How well do first-principles methods describe SrGaSnH (P3m1)?

Volume: measured: 22.59 Å³/atom (diffraction) | calculated: DFT-PBE 22.59 Å³/atom; DFT-PBEsol 21.27 Å³/atom; hybrid DFT (HSE06) 22.12 Å³/atom; LAK 23.34 Å³/atom; DFT (r2SCAN) 22.12 Å³/atom; PET-OMat-S (machine-learned potential) 22.41 Å³/atom; r²SCAN+rVV10 21.72 Å³/atom; PBE+D3(BJ) 21.75 Å³/atom; CHGNet 0.3.0 (machine-learned potential) 22.56 Å³/atom; PET-OMAD-S (machine-learned potential) 21.15 Å³/atom; PW91 22.73 Å³/atom; DFT (LDA) 20.53 Å³/atom; MACE-MPA-0 (machine-learned potential) 21.92 Å³/atom; r²SCANh 21.98 Å³/atom
Lattice constant a: measured: 4.483 Å (diffraction) | calculated: DFT-PBE 4.488 Å; DFT-PBEsol 4.422 Å; DFT (r2SCAN) 4.449 Å
Lattice constant c: measured: 5.191 Å (diffraction) | calculated: DFT-PBEsol 5.017 Å; DFT-PBE 5.181 Å; DFT (r2SCAN) 5.164 Å